Simulation summary

Q: What does r2SCAN+rVV10 give for Pt incorporated on the Pd sublattice (site 3 of 3) in trigonal HfPd3Te7Se [No. 156] (1 in 9)?
A: The lattice constant a is 3.989 Å, the lattice constant c is 22.50 Å, the mean distance from the doped site to its 6 nearest neighbours is 2.684 Å and the change in volume per atom is 0.159 %.

Task: estimate the DFT (PBEsol) result for rhombohedral LiErS2 (lithium erbium sulfide) [No. 166] (remark: doubtful: the run may have ended in a false, metastable or unconverged electronic or spin state).
Answer: lattice constant a 3.844 Å and lattice constant c 18.01 Å
When it is measured, a = 3.881, c = 18.65 Å.

Q: What does r2SCAN+D3(BJ) give for monoclinic Mo3VSe7Te [No. 8]?
A: The lattice constant a is 11.60 Å, the lattice constant b is 6.693 Å and the lattice constant c is 6.697 Å.

Task: estimate the r2SCAN+rVV10 result for Te incorporated on the Se sublattice (next to 3 Mo) in orthorhombic WMo3S4Se4 [No. 25] (1 in 8).
Answer: lattice constant a 3.249 Å, lattice constant b 12.97 Å, lattice constant c 5.621 Å, mean distance from the doped site to its 3 nearest neighbours 2.696 Å and change in volume per atom 1.846 %

Task: estimate the DFT (r2SCAN) result for Cl incorporated on the O sublattice (next to 2 Mo) in tetragonal La2Mo2O7 (lanthanum molybdenum oxide) [No. 141] (1 in 28).
Answer: lattice constant a 7.546 Å, lattice constant c 10.76 Å, mean distance from the doped site to its 2 nearest neighbours 2.394 Å and change in volume per atom 3.034 %

Q: What does DFT (r2SCAN) give for Zr incorporated on the Ti sublattice (site 4 of 4) in tetragonal Hf2Ti4NbN7 (hafnium titanium niobium nitride) [No. 107] (25% Zr)?
A: The lattice constant a is 3.123 Å, the lattice constant c is 30.90 Å, the mean distance from the doped site to its 6 nearest neighbours is 2.256 Å and the change in volume per atom is 3.368 %.

Q: What does hybrid DFT (HSE06) give for Co substituting for Si in Si2N2O [Cmc21] (1 in 16)?
A: The lattice constant a is 8.944 Å, the lattice constant b is 5.522 Å, the lattice constant c is 4.882 Å, the mean distance from the doped site to its 4 nearest neighbours is 1.823 Å and the change in volume per atom is 1.395 %.

Task: estimate the DFT (r2SCAN) result for Mn incorporated on the Nb sublattice (6-fold site) in tetragonal Nb3Si2 (niobium silicide) [No. 127] (1 in 18).
Answer: lattice constant a 6.731 Å, lattice constant c 3.486 Å, mean distance from the doped site to its 6 nearest neighbours 2.583 Å and change in volume per atom -0.552 %

Task: estimate the DFT (r2SCAN) result for monoclinic Ni5O8 (nickel oxide) [No. 12] (remark: not the ground state).
Answer: lattice constant a 9.164 Å, lattice constant b 5.578 Å and lattice constant c 4.770 Å

Q: What does DFT (r2SCAN) give for Si substituting for Ge (9-fold site) in BaPd6Ge4 [P-6m2] (1 in 12)?
A: The lattice constant a is 7.268 Å, the lattice constant c is 4.138 Å, the mean distance from the doped site to its 9 nearest neighbours is 2.546 Å and the change in volume per atom is -0.596 %.

Task: estimate the hybrid DFT (HSE06) result for Pb incorporated on the Tl sublattice in rhombohedral RbTlI2 (rubidium thallium iodide) [No. 160] (1 in 7).
Answer: lattice constant a 5.107 Å, lattice constant c 25.71 Å, mean distance from the doped site to its 6 nearest neighbours 3.535 Å and change in volume per atom 0.169 %

Q: What does DFT (r2SCAN) give for Fe incorporated on the Co sublattice (site 4 of 8) in trigonal Co-Ni-Cu compound Co4NiCu [No. 156] (12.5% Fe)?
A: The lattice constant a is 2.477 Å, the lattice constant c is 24.57 Å, the mean distance from the doped site to its 12 nearest neighbours is 2.527 Å and the change in volume per atom is 1.008 %.